Calculated properties

intermetallic BaPt2Sn2 (I4/mmm) by DFT (PBEsol) (remark: without LO-TO splitting) => highest phonon wavenumber at q = 0 (without LO–TO splitting) 177 cm⁻¹
2H-MoTe2 (P63/mmc), +1% uniaxial strain along [11-20] by rev-vdW-DF2 (remark: without LO-TO splitting) => highest phonon wavenumber at q = 0 (without LO–TO splitting) 283 cm⁻¹; vs experiment: unstrained MoTe2 (P63/mmc): highest zone-centre phonon 290 cm⁻¹ (micro-Raman)
hafnium niobium ruthenium nitride (HfNb2Ru3N6) (P312) by MACE-MPA-0 (machine-learned potential) (remark: without LO-TO splitting) => highest phonon wavenumber at q = 0 (without LO–TO splitting) 444 cm⁻¹
Ga2Al2P3N (R3m) by DFT (r2SCAN) (remark: without LO-TO splitting) => highest phonon wavenumber at q = 0 (without LO–TO splitting) 602 cm⁻¹
F (elemental fluorine) (R-3m), under 1 GPa by vdW-DF-cx (remark: without LO-TO splitting) => highest phonon wavenumber at q = 0 (without LO–TO splitting) 962 cm⁻¹
Y2Cl3I3 (P-6) by DFT (r2SCAN) (remark: doubtful: it relaxed to a cell whose proportions differ from the given one's by over 8%; without LO-TO splitting) => highest phonon wavenumber at q = 0 (without LO–TO splitting) 262 cm⁻¹
TaW2Ru (F-43m) by DFT (PBEsol) (remark: without LO-TO splitting) => highest phonon wavenumber at q = 0 (without LO–TO splitting) 196 cm⁻¹
lanthanum cadmium silicide (LaCdSi) (P63/mmc) by hybrid DFT (HSE06) (remark: without LO-TO splitting) => highest phonon wavenumber at q = 0 (without LO–TO splitting) 306 cm⁻¹
SBr (Aea2), under 4 GPa by PET-OMat-S+D3(BJ) (machine-learned potential) (remark: without LO-TO splitting) => highest phonon wavenumber at q = 0 (without LO–TO splitting) 539 cm⁻¹
tin silver germanide (SnAgGe) (F-43m) by DFT (LDA) (remark: without LO-TO splitting) => highest phonon wavenumber at q = 0 (without LO–TO splitting) 140 cm⁻¹
copper titanium arsenide (Cu2TiAs2) (P-3m1), using the Cu2HfAs2 cell parameters by DFT (PBEsol) (remark: without LO-TO splitting) => highest phonon wavenumber at q = 0 (without LO–TO splitting) 211 cm⁻¹
AuInSb2 (P4mm) by hybrid DFT (HSE06) (remark: without LO-TO splitting) => highest phonon wavenumber at q = 0 (without LO–TO splitting) 109 cm⁻¹
CsBa2O6At (R-3), using the RbBa2O6At cell parameters by HISS (remark: without LO-TO splitting) => highest phonon wavenumber at q = 0 (without LO–TO splitting) 728 cm⁻¹
SrSiN2 (I-42d) by hybrid DFT (HSE06) (remark: without LO-TO splitting) => highest phonon wavenumber at q = 0 (without LO–TO splitting) 955 cm⁻¹
NiAs-type scandium monotelluride, uniaxially strained by +3% along [11-20], zero transverse strain by DFT (LDA) (remark: without LO-TO splitting) => highest phonon wavenumber at q = 0 (without LO–TO splitting) 225 cm⁻¹
Mn3Si (Fm-3m), -2.4% uniaxial strain along [001] by DFT (r2SCAN) (remark: doubtful; without LO-TO splitting) => highest phonon wavenumber at q = 0 (without LO–TO splitting) 386 cm⁻¹
intermetallic ZrSc7Bi4 (I-42m), using the ZrSc7Sb4 cell parameters by PET-OMat-S (machine-learned potential) (remark: without LO-TO splitting) => highest phonon wavenumber at q = 0 (without LO–TO splitting) 268 cm⁻¹
Hg3SSe2 (P3m1) by DFT (r2SCAN) (remark: without LO-TO splitting) => highest phonon wavenumber at q = 0 (without LO–TO splitting) 264 cm⁻¹
MgAl2SeSTe2 (P1) by DFT (PBEsol) (remark: without LO-TO splitting) => highest phonon wavenumber at q = 0 (without LO–TO splitting) 400 cm⁻¹
WAu (Cmme) by hybrid DFT (HSE06) (remark: without LO-TO splitting) => highest phonon wavenumber at q = 0 (without LO–TO splitting) 181 cm⁻¹
Cr3WSb8 (P422), -2.4% biaxial strain in the (110) plane by PET-OMat-S (machine-learned potential) (remark: without LO-TO splitting) => highest phonon wavenumber at q = 0 (without LO–TO splitting) 280 cm⁻¹
GaAsS4 (I-4), under 1.5 GPa by DFT (PBEsol) (remark: without LO-TO splitting) => highest phonon wavenumber at q = 0 (without LO–TO splitting) 402 cm⁻¹
lanthanum niobium sulfide (LaNbS4) (C2/c) by MACE-MPA-0 (machine-learned potential) (remark: without LO-TO splitting) => highest phonon wavenumber at q = 0 (without LO–TO splitting) 383 cm⁻¹
sodium cadmium tin telluride (Na2CdSnTe4) (I-4) by DFT (r2SCAN) (remark: without LO-TO splitting) => highest phonon wavenumber at q = 0 (without LO–TO splitting) 185 cm⁻¹